{"compound": "Ti3GaC", "space_group": "Cmcm", "method": "HSE12", "N(E) within ~0.4 eV of EF [states/eV per atom]": 0.403}
{"compound": "HfMnRu2", "space_group": "No. 123", "method": "hybrid DFT (HSE06)", "average volume per atom [Å³ per atom]": 15.4}
{"compound": "Sc6Bi2SbS3", "space_group": "C2/m", "system": "-0.8% uniaxial strain along [010]", "method": "DFT-PBEsol", "remark": "without LO-TO splitting", "top zone-centre optical mode [cm^-1]": 316}
{"compound": "CoPt", "space_group": "No. 51", "lab value": "CoPt (P4/mmm): ordered moment = 1.7 μB (for Co, on a powder)", "method": "AM05+SOC", "remark": "not the ground state", "N(E) within ~0.4 eV of EF [states/eV per atom]": 1.510, "maximum local spin moment [μ_B]": 1.868, "largest single-atom μ_orb (magnitude) [μ_B]": 0.060}
{"compound": "Cu2NiZn4", "space_group": "No. 139", "method": "hybrid DFT (HSE06)", "ΔHf [eV/atom]": -0.10}
{"compound": "CdZn2HgSeTe3", "space_group": "Cm", "method": "DFT (LDA)", "remark": "doubtful: it includes the strain energy of another functional's geometry", "mixing enthalpy with respect to R3m CdHg3SeTe3 and R3m CdZn3SeTe3 [meV per atom]": 4.682}
{"compound": "LiNbO3-type MgTiO3", "space_group": "R3c", "system": "-1.5% uniaxial strain along [0001], other dimensions held", "method": "DFT-PBEsol", "total energy per atom referenced to zero strain [meV per atom]": 2.178, "applied uniaxial stress (σ > 0 for tension) [GPa]": -4.151}
{"compound": "RaInO6I", "space_group": "P312", "system": "on the lattice of RaAlO6I", "method": "DFT-PBEsol", "calculated band-gap energy [eV]": 2.73}